{"formula": "BC2VW6", "sg": "Cmc21", "xc": "DFT (r2SCAN)", "net magnetization [μB per atom]": 0.00}
{"formula": "Re2Si6Zr", "sg": "I4/mmm", "xc": "DFT (r2SCAN)", "ΔH_f [eV per atom]": -0.30}
{"formula": "calcium magnesium orthosilicate olivine", "xc": "DFT (r2SCAN)", "volume per atom [Å³ per atom]": 12.1, "observed": "volume = 12.20 Å³/atom (diffraction)"}
{"formula": "RbPb2ClF4", "sg": "P4mm", "xc": "HSEsol", "theoretical direct band gap [eV]": 5.16, "ρ [g/cm3]": 6.23, "decomposition energy (negative if stable) [meV per atom]": 19}
{"formula": "MgSn2", "sg": "Immm", "xc": "DFT (PBE)", "ΔH_f [eV per atom]": -0.04}
{"formula": "Re2RuC", "sg": "P-6m2", "xc": "DFT (r2SCAN)", "theoretical bandgap energy [eV]": 0.00}
{"formula": "Eu2BN2I", "sg": "C2/m", "xc": "DFT (r2SCAN)", "ΔH_f [eV per atom]": -1.45}
{"formula": "Au2HfSe4Tl2", "sg": "C222", "case": "NM calculation", "xc": "r²SCAN+rVV10", "ρ [g/cm3]": 8.84, "cohesion energy [eV per atom]": 3.92}
{"formula": "GaNi3", "sg": "P63/mmc", "xc": "r²SCAN+rVV10", "net magnetization [μB per atom]": 0.20, "observed": "GaNi3 (Pm-3m): saturation moment per atom = 0.029 μB (doped with 0.1 at.% Fe; printed per Fe atom, magnetization)"}
{"formula": "Cl3Cr2O3Sc", "sg": "P21/m", "xc": "r²SCAN+rVV10", "volume per atom [Å³ per atom]": 16.7}
{"formula": "beta-silver sulfoiodide", "xc": "r²SCAN+rVV10", "ρ [g/cm3]": 6.72, "decomposition energy (negative if stable) [meV per atom]": 69, "cohesion energy [eV per atom]": 2.91, "observed": "density = 6.86 g/cm³ (β, single crystal, measured density)"}
{"formula": "indium zinc sulfide (ZnIn2S4)", "sg": "R-3m", "case": "NM calculation", "xc": "r²SCAN+rVV10", "ρ [g/cm3]": 4.31, "cohesion energy [eV per atom]": 3.48, "DOS at the Fermi level [per eV per atom]": 0.077, "observed": "ZnIn2S4 ((III)a layered polytype, R3m): density = 4.42 g/cm³"}
{"formula": "Rh3ScSi2", "sg": "P6/mmm", "xc": "DFT (PBE)", "volume per atom [Å³ per atom]": 15.6}
{"formula": "double perovskite Ba2GdO6Sb", "xc": "DFT (PBE)", "maximum local magnetic moment [μ_B]": 6.77, "saturation magnetization [T]": 0.00, "energy advantage of parallel spin alignment over the best alternative arrangement [meV per magnetic atom]": -1}
{"formula": "SrPt2As2", "sg": "P21/c", "xc": "DFT (r2SCAN)", "ΔH_f [eV per atom]": -0.85}
{"formula": "Cl3NU", "sg": "Cmcm", "xc": "hybrid DFT (HSE06)", "theoretical direct band gap [eV]": 2.79}